DFT-LDA run on orthorhombic Ba2Au4ZnGaIn2 (space group C222), biaxial ε_∥ = +1%, (001) plane finished: average DOS within approximately ±0.2 eV of the Fermi level = 0.560 states/eV per atom
HISS run on TaSn (space group I4/mmm), on the lattice of VSn finished: average DOS within approximately ±0.2 eV of the Fermi level = 0.609 states/eV per atom, mean Fermi velocity ⟨v_F⟩ = 4.883 10⁵ m/s
rev-vdW-DF2 run on TaPd5 (space group Cmmm), +2.4% biaxial strain in the (010) plane, other dimensions held finished: average DOS within approximately ±0.2 eV of the Fermi level = 0.544 states/eV per atom
GGA-PBEsol run on orthorhombic Hf2ZrGa3 (space group Cmmm), biaxial ε_∥ = +1.5%, (001) plane finished: average DOS within approximately ±0.2 eV of the Fermi level = 0.690 states/eV per atom, elastic strain energy = 4.604 meV/atom, direction-averaged in-plane stress σ_ip (positive for tension) = 2.663 GPa
r²SCAN+rVV10 run on delafossite PdCoO2, P = 2.5 GPa finished: average DOS within approximately ±0.2 eV of the Fermi level = 0.115 states/eV per atom, free-carrier plasma energy averaged over all directions = 3.875 eV, basal-plane Drude plasma energy ħω_p = 4.742 eV, orientationally averaged ρλ figure of merit = 22.98 10⁻¹⁶ Ω m², in-plane ρλ product = 15.34 10⁻¹⁶ Ω m², ρλ figure of merit for c-axis transport = 5557 10⁻¹⁶ Ω m² [lab value: PdCoO2 (R-3m) at ambient pressure: plasma energy = 4.09 eV (single crystal, in the basal plane, Drude fit to the optical conductivity)]
r²SCAN run on orthorhombic CGe5Si2 (space group Pmm2) finished: average DOS within approximately ±0.2 eV of the Fermi level = 0.054 states/eV per atom
HSE run on orthorhombic MnIr2 (space group Cmmm), +3.6% [010] uniaxial strain finished: average DOS within approximately ±0.2 eV of the Fermi level = 0.687 states/eV per atom, spin polarisation near the Fermi level = 25.84 %, largest local magnetic moment (spin contribution) = 4.093 Bohr magnetons, elastic strain energy = 13.38 meV/atom, stress along the uniaxial loading direction (positive for tension) = 8.505 GPa
DFT-LDA run on trigonal YZrSnC (space group P-3m1) finished: average DOS within approximately ±0.2 eV of the Fermi level = 0.382 states/eV per atom
AM05 run on Mg2Zn3Al (space group R-3m), -1.6% biaxial strain in the (0001) plane finished: average DOS within approximately ±0.2 eV of the Fermi level = 0.329 states/eV per atom
HISS run on orthorhombic CaSn2 (space group Cmcm) (remark: doubtful) finished: average DOS within approximately ±0.2 eV of the Fermi level = 0.482 states/eV per atom
optB88-vdW run on cubic Nb6InSn (space group Pm-3), -1% [001] uniaxial strain finished: average DOS within approximately ±0.2 eV of the Fermi level = 1.491 states/eV per atom
r²SCAN+SOC run on LaCuSi (space group P63/mmc), -1.5% uniaxial strain along [11-20] finished: average DOS within approximately ±0.2 eV of the Fermi level = 0.461 states/eV per atom
r²SCAN run on tetragonal CaAgPtGe2 (space group I-4m2) finished: average DOS within approximately ±0.2 eV of the Fermi level = 0.422 states/eV per atom, free-carrier plasma energy averaged over all directions = 5.394 eV, basal-plane Drude plasma energy ħω_p = 5.005 eV, intraband plasma frequency ω_p (E ∥ c) = 6.099 eV, orientationally averaged ρλ figure of merit = 12.85 10⁻¹⁶ Ω m², in-plane ρλ product = 13.92 10⁻¹⁶ Ω m²
optB88-vdW run on cubic SrCu4Ag (space group F-43m) finished: average DOS within approximately ±0.2 eV of the Fermi level = 0.577 states/eV per atom
r²SCAN run on tetragonal Ti3Zn2Ga (space group P4/mmm), +1.5% equibiaxial strain in (001), other strain components zero finished: average DOS within approximately ±0.2 eV of the Fermi level = 0.927 states/eV per atom, elastic strain energy = 5.431 meV/atom, direction-averaged in-plane stress σ_ip (positive for tension) = 3.590 GPa
HSE run on rhombohedral Si4GeSn3 (space group R3) finished: average DOS within approximately ±0.2 eV of the Fermi level = 0.232 states/eV per atom
HSE run on trigonal Ta3TiVN5 (space group P3m1) finished: average DOS within approximately ±0.2 eV of the Fermi level = 0.195 states/eV per atom
revTPSS run on cubic V2MoCr (space group Fm-3m), +0.75% [110] uniaxial strain finished: average DOS within approximately ±0.2 eV of the Fermi level = 0.839 states/eV per atom, mean Fermi velocity ⟨v_F⟩ = 5.110 10⁵ m/s
optB88-vdW run on monoclinic ZnInGe3 (space group Cm) (remark: doubtful) finished: average DOS within approximately ±0.2 eV of the Fermi level = 0.291 states/eV per atom
LDA (VWN) run on rhombohedral CuAlTe2 (space group R-3m) finished: average DOS within approximately ±0.2 eV of the Fermi level = 0.477 states/eV per atom, mean Fermi velocity ⟨v_F⟩ = 5.926 10⁵ m/s
OFR2 run on hexagonal Sr2PtAl2Ga (space group P-6m2) finished: average DOS within approximately ±0.2 eV of the Fermi level = 0.670 states/eV per atom
MS2 run on trigonal CdSn2Se2Te (space group P3m1), biaxial ε_∥ = -1.5%, (0001) plane finished: average DOS within approximately ±0.2 eV of the Fermi level = 0.050 states/eV per atom
HSE12 run on W2CGe (space group R3m) finished: average DOS within approximately ±0.2 eV of the Fermi level = 0.380 states/eV per atom, mean Fermi velocity ⟨v_F⟩ = 6.701 10⁵ m/s
r²SCAN-L run on hexagonal Mg3PtAl3Ge2 (space group P-62m) finished: average DOS within approximately ±0.2 eV of the Fermi level = 0.224 states/eV per atom